First-principles data

- alpha-SrTa2O6, on the r2SCAN structure: LC-ωPBE calculated band gap 10.4 eV; vs measured: band gap = 4.4 eV (powder, diffuse-reflection absorption spectroscopy)
- Cs2Sb [Pnma]: r2SCANh calculated band gap 0.9 eV
- Cs2ZnGe3S8 [P21/c, monoclinic]: PBE calculated band gap 2.1 eV; vs measured: Cs2ZnGe3S8 (phase not stated): band gap = 3.32 eV
- CsIO3 [R3m]: r2SCAN0 calculated band gap 5.5 eV; vs measured: band gap = 4.2 eV (powder)
- MnPSe3 [R-3], on the r2SCAN+rVV10 structure: HISS calculated band gap 2.9 eV; vs measured: optical gap = 2.5 eV
- zinc-blende CuCl [F-43m], on the r2SCAN structure: PBE0 calculated band gap 3.1 eV; vs measured: band gap = 3.3 eV
- SbSBr [Pnma], on the r2SCAN+rVV10 structure: DD-r2SCANH with spin-orbit coupling calculated band gap 2.5 eV; vs measured: band gap = 2.22 eV (SbSI type)
- filled skutterudite CeFe4P12: PBE calculated band gap 0.5 eV; vs measured: band gap = 0.15 eV (optical spectroscopy)
- BiCdO2Cl [P21/m, monoclinic]: vdW-DF2 calculated band gap 2.6 eV
- Tl2Hg3Te4 [C2/c, monoclinic], on the r2SCAN+rVV10 structure: PBE0 calculated band gap 1.9 eV; vs measured: optical gap = 0.9 eV (at an unstated temperature)
- antifluorite K2Se: r2SCAN0 calculated band gap 3.9 eV
- Cs2HgSe2 [Pbam, orthorhombic], on the r2SCAN+rVV10 structure: r2SCAN with spin-orbit coupling calculated band gap 2.2 eV; vs measured: band gap = 2.9 eV (powder, diffuse reflectance)
- β-SeCl4: r2SCAN+D3 calculated band gap 3.1 eV
- α-KLuW2O8: r2SCAN calculated band gap 4.0 eV
- AgPd(IO3)3 [P-1, triclinic]: HSE06 (remark: it relaxed far from the starting structure) calculated band gap 3.5 eV
- orthorhombic GdMnO3: LAK calculated band gap 0.5 eV; vs measured: band gap = 1.2 eV (UV-visible absorption)